{"compound": "Mo2 S1 Se7 W2", "space_group": "Pm", "system": "+1.5% biaxial strain in the (001) plane", "method": "PBE+D3(BJ)", "theoretical E_gap [eV]": 0.73}
{"compound": "Cr1 S4 W1", "space_group": "P-6m2", "method": "DFT-HSE06", "theoretical smallest valence-to-conduction band gap at the same k-point [eV]": 0.721}
{"compound": "Co1 Ni3 Si4", "space_group": "R3", "system": "+2% uniaxial strain along [0001]", "method": "DFT-PBEsol", "atomic volume [A^3/atom]": 11.0}
{"compound": "Ag11 Cu1 Sn4", "space_group": "Pm", "system": "-1% biaxial strain in the (001) plane", "method": "SevenNet-0 (machine-learned potential)", "atomic volume [A^3/atom]": 19.0}
{"compound": "Mo2Se3Te", "space_group": "P3m1", "system": "P3m1 order with 6% unlike pairs", "method": "SevenNet-0+D3(BJ) (machine-learned potential)", "atomic volume [A^3/atom]": 21.2}
{"compound": "Cd1 O2 Sn1", "space_group": "P4/nmm", "system": "at 1 GPa", "method": "rev-vdW-DF2", "dilatation ΔV/V [%]": -2.736}
{"compound": "Hf2Ti2CN3", "space_group": "Pmm2", "method": "DFT-PBE", "longest N bond length in the first coordination shell [Å]": 2.292}
{"compound": "Ho3MnSe6", "space_group": "Cmc21", "method": "DFT-PBE", "formation energy from the elements [eV per atom]": -1.72}
{"compound": "Ge2 Si2 V3 W1", "space_group": "Pm", "system": "+3% shear strain between [010] and [100]", "method": "PET-OMAD-S (machine-learned potential)", "strain energy [meV atom⁻¹]": 0.212, "tangential stress [GPa]": 0.081}
{"compound": "Hf1 O8 Ta1 Ti2", "space_group": "Pmmm", "system": "+1% biaxial strain in the (001) plane", "method": "DFT-r2SCAN", "remark": "doubtful: the run may have ended in a false, metastable or unconverged electronic or spin state", "average DOS within approximately ±0.4 eV of the Fermi level [states/eV per atom]": 0.371, "spin polarisation of the electronic states near the Fermi level [%]": 51.47, "strain energy [meV atom⁻¹]": 4.163}
{"compound": "Pd1 Sn4", "space_group": "Ccce", "method": "DFT-PBEsol", "atomic volume [A^3/atom]": 23.6, "measured": "volume = 23.55 Å³/atom (diffraction)"}
{"compound": "Al3 In3 Lu1 Mg1", "space_group": "P-4m2", "method": "DFT-PBEsol", "average DOS within approximately ±0.2 eV of the Fermi level [states/eV per atom]": 0.428}
{"compound": "Al4 S1 Se2 Te1", "space_group": "P3m1", "system": "on the lattice of Ga4TeSe2S", "method": "PBE0", "theoretical smallest valence-to-conduction band gap at the same k-point [eV]": 2.816}
{"compound": "CaSc2TiO6", "space_group": "Imm2", "method": "DFT-HSE06", "theoretical E_gap [eV]": 4.54}
{"compound": "ThCr2Si2-type BaCo2As2", "method": "DFT (LDA)", "theoretical E_gap [eV]": 0.00, "measured": "band gap = 0 eV (metallic, no gap)"}
{"compound": "Hf2 Nb1 O8 Ti1", "space_group": "P-42m", "method": "DFT-PBE", "density ρ [g/cm3]": 7.975, "average nearest-neighbor distance [Å]": 1.973, "a-axis lattice constant [Å]": 5.096, "unit-cell edge length c [Å]": 5.017, "mean Nb-site bond distance (CN = 8) [Å]": 2.225}
{"compound": "Hg2 S1 Te1", "space_group": "P-4m2", "method": "PBE+D3", "remark": "doubtful", "single-crystal elastic constant C11 [GPa]": 69.27, "single-crystal elastic constant C12 [GPa]": 30.12, "single-crystal elastic constant C13 [GPa]": 41.88, "single-crystal elastic constant C33 [GPa]": 54.56, "single-crystal elastic constant C44 [GPa]": -11.28}
{"compound": "Ca1 Ge2 Sc2", "space_group": "P4mm", "method": "PET-OMAD-S (machine-learned potential)", "B0 [GPa]": 38}
{"compound": "rhombohedral perovskite LaAlO3", "system": "+3% uniaxial strain along [0001]", "method": "GW (G₀W₀@PBE)", "theoretical E_gap [eV]": 5.64, "measured": "unstrained LaAlO3 (R-3c): band gap = 5.6 eV (single crystal, optical measurement)"}
{"compound": "Al1 Lu1 O8 Ta2", "space_group": "P2", "method": "SevenNet-l3i5 (machine-learned potential)", "Hill-averaged shear modulus GH [GPa]": 66.51, "modulus of elasticity (Hill average) [GPa]": 178.0, "VRH Poisson's ratio": 0.338, "polycrystalline longitudinal elastic wave velocity vl [km/s]": 5.728, "transverse sound velocity vt of the polycrystalline aggregate [km/s]": 2.832, "elastic-constant Debye temperature TD [K]": 418.8}
{"compound": "Al3 Cu1 Ni1", "space_group": "P3m1", "system": "+3.6% shear strain between [1-100] and [0001]", "method": "DFT-PBE", "average DOS within approximately ±0.2 eV of the Fermi level [states/eV per atom]": 0.201, "strain energy [meV atom⁻¹]": 4.675, "tangential stress [GPa]": 2.954}
{"compound": "Cr1 Mo2 N3", "space_group": "Cmc21", "method": "DFT (LDA)", "remark": "doubtful: it includes the strain energy of another functional's geometry", "formation energy from the elements [eV per atom]": -1.05}
{"compound": "MoO3", "system": "sheet, -2% biaxial strain in its plane", "method": "HSE06@PBE", "electron affinity (EA) [eV]": 6.34}
{"compound": "2H-WTe2", "method": "rev-vdW-DF2", "Hill-averaged shear modulus GH [GPa]": 33.39, "modulus of elasticity (Hill average) [GPa]": 78.57, "single-crystal elastic constant C11 [GPa]": 134.1, "single-crystal elastic constant C12 [GPa]": 25.51, "single-crystal elastic constant C13 [GPa]": 11.72, "measured": "WTe2 (Pmn21): Young's modulus = 149.1 GPa (monolayer)"}